Simulation summary

Crystal & Theory & Largest driving force per Mn atom to decompose in water at pH 14 from 0.6 to 1.5 V [eV] \\
\hline
ilmenite-type MnNiO$_3$ & derived from a Pourbaix diagram (r2SCAN+U, with tabulated energies of ions and oxides) & 0.70 \\